Calculations on MnFe2Co3 (P-3m1) with DFT (r2SCAN) yield a volume per atom of 11.5 A^3/atom.
With r2SCANh, we obtain for VMo2O6 (P42/mnm) a volume per atom of 10.6 A^3/atom.
With DFT (r2SCAN), we obtain for BaGe6N8 (Imm2) a volume per atom of 13.8 A^3/atom.
With DFT-PBEsol, we obtain for Y2MgO (R-3m) a volume per atom of 20.9 A^3/atom.
With DFT (r2SCAN), we obtain for Pm2RuGa3 (P63/mmc) a volume per atom of 19.5 A^3/atom.
Calculations on Pb3Ga4O12 (P-1) with DFT (r2SCAN) yield a volume per atom of 11.5 A^3/atom.
With r2SCAN+rVV10, we obtain for the (023) surface of o-silicon monophosphide (remark: may be polar) a γ_surf of 0.55 J/m².
Calculations on the (0001) surface of MnCo3Ge2 (P-3m1) with DFT (r2SCAN) yield a γ_surf of 1.22 J/m².
With DFT (r2SCAN), we obtain for YNb2O5N (Pnma) a formation enthalpy of -2.89 eV per atom.
Calculations on FeNi3Al2 (P-3m1) with DFT (r2SCAN) yield a total magnetic moment per atom of 0.00 μB/atom.
Calculations on HfWN2 (Pnma) with DFT (r2SCAN) yield a G of 175 GPa and a Young's modulus E of 443 GPa.
Calculations on Rh2InTe (P21/c) with r2SCAN+rVV10 yield a G of 53 GPa and a Young's modulus E of 139 GPa.
Calculations on chalcopyrite CuBS2 with DFT (r2SCAN) yield a total magnetic moment per atom of 0.00 μB/atom.
With DFT (r2SCAN), we obtain for AgInSiS4 (I-4) a volume per atom of 24.2 A^3/atom.
With DFT (r2SCAN), we obtain for LiCuTe (F-43m) a volume per atom of 20.0 A^3/atom.
With DFT (r2SCAN), we obtain for tetragonal dysprosium orthoniobate a density of 7.18 g/cm3 and an E_compound − E_competing phases of -115 meV per atom.
With DFT (r2SCAN), we obtain for NdMnSi2 (Cmcm) (remark: 4f moments left out) a largest atomic magnetic moment of 3.24 Bohr magnetons, a magnetic polarization J of 0.00 T, a spin polarization ratio at the Fermi energy (absolute value) of 0.00 % and an energy change from FM to the most stable non-FM ordering of -49 meV per magnetic atom. When NdMnSi2 (Cmcm) is measured, the ordered moment is 2.29 μB (for Mn, give or take 0.2, at 2 K, by neutron diffraction, on a powder) and the saturation moment per atom is 1.025 μB (powder, 4.2 K, magnetisation extrapolated to infinite field).
With DFT (r2SCAN), we obtain for the (010) surface of LiSi3P3 (Pbam) an ionization potential of 5.39 eV.
Calculations on Ag2HgGeSe4 (I-42m) with DFT (r2SCAN) yield a volume per atom of 26.6 A^3/atom.
Calculations on AgIn3As2S2 (P-4m2) with hybrid DFT (HSE06) yield a calculated smallest direct band-gap energy E_g,dir of 0.64 eV.
With r2SCAN+rVV10, we obtain for LaO(O2) (Cmcm) a formation enthalpy of -2.37 eV per atom.
With r2SCAN+rVV10, we obtain for Cs2Na2B10O17 (C2/c) a formation enthalpy of -2.60 eV per atom.
With DFT (r2SCAN), we obtain for the (010) surface of WIr2 (Pnma) a γ_surf of 3.06 J/m².
With DFT (r2SCAN), we obtain for the (11-20) surface of HoPdAl (P-62m) a γ_surf of 1.42 J/m².
Calculations on Fe5CoAl6 (P2/m) with DFT (r2SCAN) yield a G of 76 GPa and a Young's modulus E of 187 GPa.
Calculations on the (112) surface of Fe2MnGa (I4/mmm) with DFT (r2SCAN) yield a γ_surf of 1.57 J/m².
Calculations on pseudowollastonite-type YSiO2N (C2/c) with DFT (r2SCAN) yield a G of 69 GPa and a Young's modulus E of 175 GPa.
With DFT (r2SCAN), we obtain for the (100) surface of Zr4Zn2O (C2/m) a γ_surf of 1.57 J/m².
With DFT (r2SCAN), we obtain for CoRuO4 (Cmmm) a largest atomic magnetic moment of 0.36 Bohr magnetons, a magnetic polarization J of 0.00 T, a spin polarization ratio at the Fermi energy (absolute value) of 0.00 % and an energy change from FM to the most stable non-FM ordering of -14 meV per magnetic atom.
Calculations on Co8H (R-3m) with DFT (r2SCAN) yield a total magnetic moment per atom of 0.00 μB/atom.
With r2SCAN+rVV10, we obtain for SiSeS (Ima2) a volume per atom of 26.4 A^3/atom.
With r2SCAN+rVV10, we obtain for the (013) surface of CaAgSb (Pnma) a γ_surf of 0.86 J/m².